[DFT (PBE)] CoBe12 (I4/mmm, no. 139): ħω_p (minimum over directions) = 3.51 eV, maximum directional plasma frequency ωp,max = 4.06 eV, r.m.s. velocity on the Fermi surface = 5.13 10⁵ m/s, ρλ figure of merit = 19.7 10⁻¹⁶ Ω m², resistivity–mean free path product along the most favorable axis = 18.3 10⁻¹⁶ Ω m², ρ0λ along the worst transport axis = 20.4 10⁻¹⁶ Ω m²
[DFT (PBEsol)] rhenium triboride (P-6m2, no. 187): logarithmic average phonon frequency ω_log = 41.6 meV, product λ⟨ω²⟩ of EPC constant and mean square phonon frequency = 1029 meV²
[r2SCAN+rVV10] GeTe2 (I-42d): ΔEf = -0.02 eV per atom
[HSE06+D3] KSnAs (R3m, no. 160): magnetization M = 0.00 μB per atom
[DD-r2SCANH with spin-orbit coupling] Na5NbO5 (C2/c, no. 15): energy by which the lowest direct gap exceeds the band gap with the DD-r2SCANH functional = 0.00 eV
[r2SCAN+rVV10] strontium chlorite (Ccce, no. 68): wavenumber of the softest optical phonon = 94 1/cm, max. Gamma-point phonon frequency (incl. LO/TO splitting) = 889 1/cm, total width of the hyperbolic bands = 164 1/cm, lowest polar transverse optical phonon frequency ωTO = 126 1/cm
[r2SCAN+rVV10] LiMgBi (F-43m, no. 216): ΔEf = -0.32 eV per atom
[G0W0@r2SCAN] LiI (P63mc): minimum direct G0W0 band gap (r2SCAN starting point) = 6.80 eV, offset of the smallest direct gap above the band gap in G0W0 starting from r2SCAN = 0.00 eV [lab value: LiI (P63mc): optical gap 6.12 eV (film, exciton spectrum)]
[r2SCAN+rVV10] RbK2Au3As2 (R-3m, no. 166): magnetization M = 0.00 μB per atom
[HSE06 hybrid DFT] Tl4(HAsO4)2·H2O (C2, no. 5): calculated min. direct gap = 3.91 eV, calculated electronic band gap Eg with SOC included = 3.71 eV
[r2SCAN meta-GGA] LiCaCuSi2 (I-4m2, no. 119): highest Γ-point phonon frequency without LO–TO splitting = 460 1/cm, wavenumber of the softest optical phonon = 152 1/cm, RMS phonon frequency = 271 1/cm
[r2SCAN meta-GGA] YbMgCu4 (F-43m, no. 216): calculated VBM–CBM gap = 0.00 eV
[r2SCAN+rVV10] Ba2SeCl2 (P-4m2, no. 115): mean atomic volume = 33.4 Å3/atom
[r2SCAN meta-GGA] κ-Ga2O3 (Pna21): ion-clamped dielectric constant = 3.89, lowest zone-center optical phonon frequency = 78 1/cm, max. Gamma-point phonon frequency (incl. LO/TO splitting) = 778 1/cm, average polar-mode frequency ⟨ω⟩ = 144 1/cm [lab value: Ga2O3 (C2/m): electronic permittivity 3.7 (square of refractive index)]
[r2SCAN meta-GGA] LiCuSnSe3 (Cm, no. 8): effective mass of electrons = 0.16 m0
[r2SCAN meta-GGA] NaCdSb (Pnma): mean atomic volume = 26.9 Å3/atom
[r2SCAN meta-GGA] bismuth nickel oxide (R3c, no. 161): ρ = 9.19 g/cc, formation energy with respect to competing phases = 32 meV atom⁻¹, E_coh = 4.24 eV per atom
[r2SCAN meta-GGA] ReSiN2 (R-3m, no. 166): magnetization M = 0.00 μB per atom
[DFT (PBEsol)] RaSrSb (I4/mmm, no. 139): magnetization M = 0.00 μB per atom
[HSE06 hybrid DFT] K2Cu2ZrS4 (C2/m, no. 12): calculated min. direct gap = 0.72 eV
[r2SCAN meta-GGA] Rb2Ca(TeO3)2 (R-3m, no. 166): mh* along the heaviest direction = 7.38 m0, VB1–VB2 splitting at the VBM = 0.23 eV, smallest splitting between the lowest and next conduction bands near the conduction band minimum = 0.39 eV, minimum splitting between the top two valence bands near the VBM = 0.10 eV, energy of the lowest opposite-spin conduction state above the conduction band minimum = 0.00 eV, depth of the highest opposite-spin valence state below the valence band maximum = 0.00 eV
[r2SCAN meta-GGA] Li2MgPb (Fm-3m): electrical resistivity at 300 K = 19.4 μΩ cm
[r2SCAN meta-GGA] LuPaPt4 (I4mm): ΔEf = -1.22 eV per atom
[r2SCAN meta-GGA] ZrPdSi (Pnma, no. 62): transport spin polarisation Pt (negative for minority spin) = 0.0 %, ħω_p (minimum over directions) = 0.94 eV, maximum directional plasma frequency ωp,max = 1.23 eV, ρλ figure of merit = 153.6 10⁻¹⁶ Ω m², resistivity–mean free path product along the most favorable axis = 116.8 10⁻¹⁶ Ω m², ρ0λ along the worst transport axis = 192.6 10⁻¹⁶ Ω m²
[r2SCAN meta-GGA] Zr3Nb2BeSi3 (P63/mcm): magnetization M = 0.00 μB per atom
[r2SCAN meta-GGA] BiNi3S2 (I4/mmm, no. 139) (remark: the magnetic order is undecided): maximum local magnetic moment = 0.72 μB, net magnetization = 0.17 T, absolute spin polarisation at the Fermi level = 33 %, magnetic energy difference ΔE = E_other − EFM (lowest-energy other order) = 1 meV per magnetic atom
[r2SCAN meta-GGA] K3Si3B2O10Cl (P1, no. 1): ΔEf = -2.72 eV per atom
[Boltzmann equation in PET-MAD, on a structure that the potential relaxed and DFT didn't] AgCa2TcO6 (P21/c), temperature: 300: off-diagonal share of the lattice thermal conductivity at 300 K in an MLIP-based BTE calculation = 34 %, relative weight of the four-phonon channel in the scattering of phonons that carry heat, from MLIP-based Boltzmann transport at 300 K = 12 %, thermal-conductivity-weighted median phonon mean free path at 300 K from the BTE with a machine-learning interatomic potential = 6.6 nm
[r2SCAN+rVV10] Ca4P2O (I4/mmm, no. 139): ΔEf = -1.93 eV per atom
[r2SCAN meta-GGA] CaNiGa3Ge (I4mm, no. 107): magnetization M = 0.00 μB per atom
[HSE06 hybrid DFT] titanium(IV) oxide (Fd-3m, no. 227): calculated min. direct gap = 3.33 eV [lab value: TiO2 (anatase, I41/amd): smallest direct gap 3.5 eV]
[r2SCAN meta-GGA] silver(I) tellurite (Cm, no. 8): ρ = 7.00 g/cc, E_coh = 3.37 eV per atom